{"compound": "RhPdZnAl", "space_group": "P4mm", "system": "(110) surface, 10.7 Å film", "method": "BLYP", "calculated band gap [eV]": 0.00}
{"compound": "CoCu5Al(100) surface", "space_group": "I4mm, tetragonal", "system": "5.2 Å film", "method": "HSE06 hybrid DFT", "calculated band gap [eV]": 0.00}
{"compound": "Li2RaSnSe4", "space_group": "I-42m, tetragonal", "method": "DD-r2SCANH", "calculated band gap [eV]": 3.01}
{"compound": "TiTa2Nb6(001) surface", "space_group": "C2/m, monoclinic", "system": "15.1 Å film", "method": "HSE06 hybrid DFT", "calculated band gap [eV]": 0.00}
{"compound": "Ag4Al3(101) surface", "space_group": "I4/mmm, tetragonal", "system": "8.5 Å film", "method": "TM", "calculated band gap [eV]": 0.00}
{"compound": "Sr3Nb2O8", "space_group": "R-3m, rhombohedral", "method": "HSE06 hybrid DFT", "calculated band gap [eV]": 5.85}
{"compound": "Nb5AlSn2", "space_group": "I4/mcm, tetragonal", "method": "HSE06 hybrid DFT", "calculated band gap [eV]": 0.00}
{"compound": "MnCo3(100) surface", "space_group": "I4/mmm, tetragonal", "system": "3.5 Å film", "method": "HSE06 hybrid DFT", "calculated band gap [eV]": 0.00}
{"compound": "TiIrCoAl(110) surface", "space_group": "P4mm, tetragonal", "system": "6.4 Å film", "method": "HSE06 hybrid DFT", "calculated band gap [eV]": 0.00}
{"compound": "RuIr3(110) surface", "space_group": "P4/mmm, tetragonal", "system": "7.6 Å film", "method": "HISS", "calculated band gap [eV]": 0.00}
{"compound": "Mn3NiSe6", "space_group": "R-3, rhombohedral", "method": "HSE06 hybrid DFT", "remark": "doubtful", "calculated band gap [eV]": 0.00}
{"compound": "LaNiO3(010) surface", "space_group": "C2/c, monoclinic", "system": "10.9 Å film", "method": "r2SCAN meta-GGA", "calculated band gap [eV]": 0.00, "expt.": "bulk LaNiO3 (R-3c): band gap = 0 eV (a metal, no gap)"}
{"compound": "RhBr3", "space_group": "C2/m", "system": "sheet, 1 layer", "method": "PBEsol+DMFT", "calculated band gap [eV]": 1.87}
{"compound": "MgZn2Te3", "space_group": "C222_1, orthorhombic", "method": "HISS", "calculated band gap [eV]": 2.81}
{"compound": "Cs5CuBi2(11-20) surface", "space_group": "R-3m, rhombohedral", "system": "12.9 Å film", "method": "HSE06 hybrid DFT", "calculated band gap [eV]": 0.56}
{"compound": "WMnFeAl", "space_group": "F-43m, cubic", "method": "HSE06 hybrid DFT", "remark": "doubtful", "calculated band gap [eV]": 0.25}
{"compound": "Ta2Ga2O2BrCl7", "space_group": "P1", "method": "M05", "calculated band gap [eV]": 3.68}
{"compound": "TaV2Ru(110) surface", "space_group": "F-43m, cubic", "system": "6.5 Å film", "method": "TM", "calculated band gap [eV]": 0.00}
{"compound": "TiNiAl2", "space_group": "P4/mmm, tetragonal", "method": "DFT-LDA", "calculated band gap [eV]": 0.00}
{"compound": "tetragonal GeS2", "space_group": "I-42d", "method": "r2SCANh", "calculated band gap [eV]": 3.59, "expt.": "GeS2 (amorphous): optical gap = 3.07 eV (298 K, Tauc gap)"}
{"compound": "Rb2NiBr4Cl2(101) surface", "space_group": "I4/mmm, tetragonal", "system": "11.6 Å film", "method": "r2SCAN+rVV10", "calculated band gap [eV]": 0.25}
{"compound": "Ag2TeO3", "space_group": "P2_1/c, monoclinic", "method": "HSE12s", "calculated band gap [eV]": 3.38}
{"compound": "Zr2S3Se", "space_group": "Pmn2_1, orthorhombic", "system": "two-dimensional structure, 1 layer", "method": "HSEsol", "calculated band gap [eV]": 1.53}
{"compound": "t-HfO2(100) surface", "system": "8.9 Å film", "method": "optB88-vdW", "remark": "doubtful: the cell's symmetry or starting geometry may have kept it from a lower structure", "calculated band gap [eV]": 3.32, "expt.": "bulk HfO2 (P21/c): band gap = 5.9 eV"}